DFT results

Sr3Cr2O8 (space group R-3m, No. 166) | r2SCAN0 | magnetization M: 0.15 μB per atom [experiment: Sr3Cr2O8 (monoclinic, orbitally ordered, C2/c): saturation moment per atom = 0.1515 μB (single crystal, in a saturating field, 1.5 K, pulsed high-field magnetisation)]
Fe2Ge3 (space group P-4c2, No. 116) | r2SCAN+D3 | magnetization M: 0.00 μB per atom
half-Heusler MnPtSn (space group F-43m, No. 216) | DFT-PBEsol | magnetization M: 1.18 μB per atom [experiment: net moment = 1.14 μB/atom]
W10O29 (space group P2/m) | BLYP | magnetization M: 0.00 μB per atom